DFT results

Ti3FeCu in #69 by PET-OMat-S (machine-learned potential) -> G_VRH 23.54 GPa, polycrystalline Young's modulus (Hill) 65.93 GPa, Poisson's ratio (Voigt–Reuss–Hill average) 0.400, longitudinal acoustic velocity (polycrystalline average) 4.975 km s⁻¹, polycrystalline transverse sound velocity 2.029 km s⁻¹, elastic Debye temperature θ_D 275.6 K
Sc2Al3SiGe in #2, +4.5% isotropic strain within the (001) plane by HSE06 -> calculated band-gap energy 0.00 eV
CdBe4S3Te2 in #44 by mBEEF -> formation energy from the elements -0.72 eV per atom
C4H10N2S4 in P21/c by r2SCAN (remark: doubtful) -> hole conductivity effective mass (directional harmonic mean) 1.322 m_0
Mn2CoNi4 in #44 by HSE12s -> net magnetization 1.88 μB per atom
Cu2ZnGeSe4 in #82 by r2SCAN -> calculated E_g (direct) 0.309 eV; vs experiment: band gap 1.38 eV (powder, diffuse reflectance)
HfO3 in #166 by PBEsol -> density of states N(E) averaged over approximately E_F ± 0.4 eV 1.111 states/eV per atom
CaNi2GeSi in P4/nmm, on the lattice of CaPt2GeSi by MACE-MPA-0 (machine-learned potential) -> compression modulus 47 GPa
RhIn2 in #225 by PBEsol -> volume per atom 20.6 Å3/atom
Pb5Sn3 in #123 by PET-OMat-S (machine-learned potential) -> compression modulus 38 GPa
AgZnGaS3 in #8 by r2SCANh -> calculated band-gap energy 1.86 eV
Ni2CoGaO6 in #146, +3% isotropic strain within the (0001) plane by HSE06 -> net magnetization 0.20 μB per atom
MnFe5Al6 in #123, applied [110]–[001] shear of +3.38% by PBEsol -> net magnetization 0.45 μB per atom
FeCu2 in #69, ε_biax = +1.5% in the (001) plane, all other strains zero by r2SCAN (remark: not the ground state) -> density of states N(E) averaged over approximately E_F ± 0.4 eV 0.795 states/eV per atom, largest atomic spin magnetic moment 2.826 Bohr magnetons
ordered GeS1.5Se0.5, 2D slab, in the unit cell of Sn2S3Se by HSEsol -> CBM depth below vacuum 5.88 eV
MgIr2Si2 in #59 by PBEsol -> volume per atom 15.2 Å3/atom
InGaAlSb3 in #8 by r2SCAN -> density of states N(E) averaged over approximately E_F ± 0.4 eV 0.444 states/eV per atom
PbMg4SSe4 in R3m by GW (G0W0@PBEsol) -> calculated band-gap energy 2.04 eV
Sr2PtAuGa12 in I4/mmm, +1% biaxial strain in the (100) plane by PET-OMat-S (machine-learned potential) -> volume per atom 20.9 Å3/atom
TaWN2 in #44 by HISS -> volume per atom 10.2 Å3/atom
W5Co in #65 by PBEsol+DMFT -> largest screened d-shell local moment in the paramagnetic phase 1.023 Bohr magnetons, max. d-shell μ_inst 1.658 Bohr magnetons, QP mass enhancement 2.120
Te3As4 in #166, +2.4% isotropic strain within the (0001) plane by rev-vdW-DF2 -> density of states N(E) averaged over approximately E_F ± 0.2 eV 0.105 states/eV per atom, strain energy E_s 8.488 meV/atom, mean biaxial stress (tension positive) 2.148 GPa
CaCu4In2Sn in #166 by PET-OMat-S (machine-learned potential) -> minimum optical phonon frequency ω_min at the Γ point (imaginary modes negative) 36.51 cm^-1
Sr2Au3Ag4 in #69, uniaxially strained by -1.5% along [001] by optB88-vdW -> density of states N(E) averaged over approximately E_F ± 0.2 eV 0.341 states/eV per atom